Computed values

According to HSE06, Pb3GeSSe3 in Cm has a calculated E_g of 0.99 eV.

According to PBEsol, tetragonal Ba2 Bi1 N1 Sr1 in P4/mmm has an atomic volume of 31.2 Å3/atom.

At the HSE06 level, NaLiSnF6 in P312 (on the lattice of NaLiTiF6) shows a calculated minimum direct band gap of 7.917 eV.

According to PBEsol, Sr2Ti2SnO8 in C2/m has a Γ-point frequency of the computational cell's topmost phonon branch of 665.0 cm-1.

According to PBEsol, Ca4SnTe5 in I4/mmm has an atomic volume of 31.3 Å3/atom.

According to PET-OMat-S (machine-learned potential), monoclinic Ag1 Lu1 Se2 in P2/m has an atomic volume of 25.8 Å3/atom.

According to HSE06, baddeleyite-type titanium(IV) oxide in P2₁/c (-1.5% isotropic strain within the (001) plane) has a lowest q = 0 optical phonon frequency ν_opt (minus sign if imaginary) of 135.5 cm-1.

According to r²SCAN, tetragonal Ag1 Ca1 H4 Rb1 in I4mm has a density of 2.995 g/cm3, a nearest-neighbor distance averaged over all atoms of 2.134 angstrom, a length of lattice vector a of 4.138 angstrom, a cell parameter along the c axis of 15.38 angstrom and an average of the 9 shortest interatomic distances from the Ag site of 3.166 angstrom.

According to HSE06, tetragonal Ga1 Li1 O4 Zn2 in I4̄2m has a calculated minimum direct band gap of 3.559 eV and a m_h* (harmonic average over directions) of 0.900 m0.

At the r²SCAN level, MgCdHg4Te6 in P3m1 shows a formation enthalpy of -0.40 eV per atom.

At the TPSS level, LiYTe2 in P4/mmm shows a formation enthalpy of -1.32 eV per atom.

According to vdW-DF, orthorhombic Al6 Co1 Ir2 Ti3 in Cmmm has a density of states N(E) averaged over approximately E_F ± 0.4 eV of 0.664 states/eV per atom.

At the PBEsol+SOC level, CoNiTe2O2 in P4mm (+2.4% biaxial strain in the (001) plane) shows a net spin moment of 0.13 μB/atom.

At the r²SCAN level, Bi2ScO4F in C2/m (on the lattice of Bi2TlO4F) shows a lowest q = 0 optical phonon frequency ν_opt (minus sign if imaginary) of -42.63 cm-1, an average ε_∞ of 5.417 and a polarization-averaged long-wavelength refractive index of 2.327.

At the MVS level, trigonal Al2 As1 In1 P2 in P3m1 (at the lattice parameters of GaAl₂P₂As) shows a calculated E_g of 1.76 eV.

At the HSE06 level, tetragonal Cu2 Mo1 Ni1 in P4/mmm (at the lattice parameters of MoRu₂Ni) shows a calculated E_g of 0.00 eV.

According to PET-OMat-S (machine-learned potential), Ti3MoAl2C2 in P3m1 has a lowest q = 0 optical phonon frequency ν_opt (minus sign if imaginary) of 90.31 cm-1.

According to EAM (force field), Nb in Fddd (-0.75% biaxial strain in the (010) plane) has a lowest q = 0 optical phonon frequency ν_opt (minus sign if imaginary) of 111.2 cm-1.

According to r²SCAN, famatinite-type Cu₃SbSe₄ has an atomic volume of 22.6 Å3/atom. Experiment gives it a volume of 22.59 Å³/atom (diffraction).

According to r²SCAN, orthorhombic ordered Cd₀.₅Zn₀.₅Te in Pmm2 has a calculated E_g of 1.36 eV.

According to r²SCAN, Co10TiAl in Imm2 (remark: doubtful) has a net spin moment of 1.25 μB/atom.

According to GW (G0W0 from HSE06), InGa2AlAs4 in P3m1 has a calculated minimum direct band gap of 1.378 eV.

At the PET-OMAD-S (machine-learned potential) level, rhombohedral ordered In₀.₅Al₂.₅N₂As in R3 ((0001) biaxial strain, ε_∥ = +2.4%, ε_⊥ = 0) shows an E_strained − E_unstrained of 14.98 meV atom⁻¹ and a mean in-plane stress (negative in compression) of 5.973 GPa.

At the HSE06 level, hexagonal Cu4 Ga2 Zr3 in P6̄2m shows an atomic volume of 16.2 Å3/atom.